Computed values

InLi5P (space group No. 123)
functional: PET-OMat-S (machine-learned potential)
K0: 25 GPa

NiAl7 (space group I4/mmm), +1.2% biaxial strain in the (001) plane
functional: PBEsol
remark: without LO-TO splitting
highest-frequency Γ mode without LO–TO splitting: 359 1/cm

Y2CoGe2O8 (space group P1)
functional: PBE+U
a-axis lattice constant: 5.157 Å
unit-cell parameter b: 8.043 Å
c lattice constant: 8.979 Å

Tl3HgNa4 (space group No. 115)
functional: PBEsol
computed band-gap energy: 0.0 eV

Re3B (space group No. 63)
functional: PW91
N(E) within ~0.2 eV of EF: 0.556 states/eV per atom

TiSi2C3 (space group No. 156)
functional: PBE
computed band-gap energy: 0.9 eV

HfSiCSn (space group No. 156)
functional: MS2
remark: doubtful: it includes the strain energy of another functional's geometry
formation enthalpy: 0.6 eV atom⁻¹

Ni2AgLiO4 (space group No. 10)
functional: PET-OMat-S (machine-learned potential)
remark: without LO-TO splitting
highest-frequency Γ mode without LO–TO splitting: 514 1/cm

RuCo2Cu (space group Imm2), -3% uniaxial strain along [010]
functional: SevenNet-0 (machine-learned potential)
volume per atom: 12 Å³/atom

elemental tin (space group No. 221)
functional: PBE+D3(BJ)
volume per atom: 28 Å³/atom
expt.: Sn (I41/amd): volume 27.06 Å³/atom (298 K, diffraction)

Pb2RuSnO6 (space group I4/m)
functional: PBEsol
formation enthalpy: -1.2 eV atom⁻¹

Zn4RbAs3 (space group No. 123)
functional: PET-OMAD-S (machine-learned potential)
stiffness matrix element C44: 13.91 GPa
VRH Poisson's ratio: 0.291
longitudinal sound velocity vl (polycrystalline): 3.315 km s⁻¹
transverse elastic wave velocity in the polycrystal: 1.800 km s⁻¹
θD^el: 214.2 K